Simulation summary

Q: What does TPSS give for ordered Ga$_{0.75}$Al$_{0.25}$N (P3m1, no. 156) (applied [0001]–[1$\bar{1}$00] shear of +3.6%)?
A: The calculated E$_{g}$ (direct) is 2.093 eV.
Experimentally, Ga0.75Al0.25N (alloy, P63mc) has a band gap of 3.95 eV (film, 106 nm, 300 K, spectroscopic ellipsometry).

Q: What does PET-OMat-S (machine-learned potential) give for TiTaGe$_{2}$ (Cmmm, no. 65)?
A: The formation energy from the elements is -0.3 eV/atom.